Computed values

According to r2SCAN, monoclinic Tl₅Si₂ [P2₁/c, monoclinic] has a net magnetic moment μ of 0.00 Bohr magnetons per atom.
According to r2SCAN, triclinic Ca₂Ge₂O₆(O₂) [P1̄, triclinic] has a volume per atom of 13.9 Å3/atom.
According to r2SCAN+rVV10, Ag4WTe4 [P-3m1] has an E_f of 0.12 eV per atom.
According to HSE06, orthorhombic Sr₄CuO₅ [Immm, orthorhombic] has a computed band gap Eg of 2.97 eV.
At the r2SCAN level, tetragonal MoFe₃Al₆Si₂(106) [P4/mmm, tetragonal] shows a γ_surf of 1.92 J/m^2.
At the r2SCAN level, rhombohedral YNb₃C₃ [R3m, rhombohedral] shows a volume per atom of 13.7 Å3/atom.
According to r2SCAN, the (301) surface of Ru2O5 [C2/c] has a work function Φ of 6.33 eV.
In the lab, LiF (Fm-3m) shows a volume of 8.17 Å³/atom (diffraction). At the the RPA on the volume (on r2SCAN's orbitals) level, rocksalt lithium fluoride shows a RPA atomic volume of 7.92 Å3/atom.
At the r2SCAN level, triclinic MgPtF₅ [P1, triclinic] shows a K0 of 19 GPa.
At the r2SCAN level, W9C [C2/m] shows an E_f of 0.03 eV per atom.
When GaAs0.5Sb0.5 (alloy, F-43m) is measured, the band gap is 0.81 eV. According to DD-r2SCANH with spin-orbit coupling, Ga2SbAs [I-42d] has a computed band gap Eg of 0.88 eV.
According to r2SCAN, NaMoRe2O6 [P-1] has a volume per atom of 11.0 Å3/atom.
According to r2SCAN+rVV10, monoclinic SiTeS₄ [P2₁/c, monoclinic] has a volume per atom of 24.4 Å3/atom.
At the r2SCAN+rVV10 level, trigonal ZnPdGa₂Te₅ [P3m1, trigonal] shows a volume per atom of 28.7 Å3/atom.
According to r2SCAN+U, Ni2Sn3O8 [R-3m] has a density of 6.08 g/cm³ and an E_compound − E_competing phases of 201 meV atom⁻¹.
According to r2SCAN, tetragonal ZrTaNb₄Mn₉Sn₅ [I4̄, tetragonal] has a net magnetic moment μ of 1.24 Bohr magnetons per atom.
According to r2SCAN, LaCuSi [Pmma] (no spin) has an E_f of -0.53 eV per atom.
When RbNbO3 (P-1) is measured, the volume is 17.27 Å³/atom (diffraction). At the r2SCAN level, RbNbO3 [R-3] shows a volume per atom of 16.3 Å3/atom.
According to r2SCAN, cubic Mg₂CoPd [Fm3̄m, cubic] has an E_f of -0.23 eV per atom.
According to r2SCAN+rVV10, rhombohedral PtGaTe₃ [R3̄, rhombohedral] (no spin) has a density of 7.91 g/cm³, a cohesive energy of 3.66 eV per atom and a density of states at the Fermi level of 0.029 per eV per atom.
At the r2SCAN level, monoclinic titanium(IV) oxide [C2, monoclinic] shows a Debye velocity vD of 3.12 km/s, a maximum sound velocity over all directions of 6.79 km/s, a slowest speed of sound in any crystal direction of 1.84 km/s, a polycrystalline acoustic impedance of 15.1 MRayl and a Cahill minimum thermal conductivity κ_min at room temperature of 0.93 W/(m·K).
According to r2SCAN+rVV10, MgHfPt2Sb2 [P-4m2] has an E_f of -0.93 eV per atom.
According to r2SCAN, orthorhombic AlGe₂MoN₅ [Cmc2₁, orthorhombic] has a net magnetic moment μ of 0.00 Bohr magnetons per atom.
At the r2SCAN level, triclinic SmAgUO₅ [P1̄, triclinic] shows an E_f of -2.90 eV per atom.
According to r2SCAN, trigonal Ni₉N [P312, trigonal] has a density of 8.83 g/cm³, an E_compound − E_competing phases of 42 meV atom⁻¹, a cohesive energy of 4.63 eV per atom and a density of states at the Fermi level of 0.98 per eV per atom.
According to r2SCAN, monoclinic GaMo₃N₅ [Cm, monoclinic] (remark: the magnetic order is undecided) has a net magnetic moment μ of 0.02 Bohr magnetons per atom.
According to r2SCAN, trigonal Ti₄B₂N [P3̄m1, trigonal] has an E_f of -1.04 eV per atom.
At the r2SCAN+rVV10 level, CoNi2P [P42/n] shows an E_f of -0.37 eV per atom.
At the LDA+U level, monoclinic Mg₃V₂O₅ [C2/m, monoclinic] shows a spin-spiral wavenumber q (generalised Bloch theorem) of 514 ° per nm.
At the r2SCAN level, hexagonal Zr₈NbPb₃C₆ [P6₃/mcm, hexagonal] shows an E_f of -0.83 eV per atom.
At the r2SCAN+rVV10 level, FeIn2Se3S [R3m] shows a density of 5.17 g/cm³, an E_compound − E_competing phases of 61 meV atom⁻¹ and a cohesive energy of 3.63 eV per atom.
According to r2SCAN, orthorhombic V₂ZnSn₂ [Cmce, orthorhombic] has an E_f of -0.07 eV per atom.